Compound  Symmetry  System  Theory  Remark  Result  expt.
cubic Os4BaP12  Im-3  -  GGA-PBE  -  net magnetic moment 0.00 μB/atom  -
cubic Ir4YLa  F-43m  -  r²SCAN  -  shear modulus 76 GPa; Young's modulus 203 GPa  -
trigonal WMnNaBr6  P312  -  r2SCAN+U  the magnetic order is undecided  largest atomic moment 4.53 μB; magnetisation 0.09 T; lead of parallel spins over the best other order -60 meV per magnetic atom  -
hcp Hf  -  (0001) slab  GGA-PBE  -  surface energy 1.73 J/m2  -
trigonal Mg3As2  -  -  r2SCAN+rVV10  -  calculated band gap 1.38 eV  Mg3As2 (cubic, Ia-3): band gap = 2.6 eV
rhombohedral MnBi2Te4  R-3m  -  HSE  -  calculated least direct gap 1.37 eV  band gap = 0.17 eV (single crystal, 30 K, infrared interband onset)
vacancy-ordered double perovskite Rb2TeI6  P4/mnc  -  GGA-PBE  -  formation energy -0.78 eV/atom  -
tetragonal Na2C2  I41/acd  -  r²SCAN  -  volume 17.7 Å³/atom  volume = 18.29 Å³/atom (diffraction)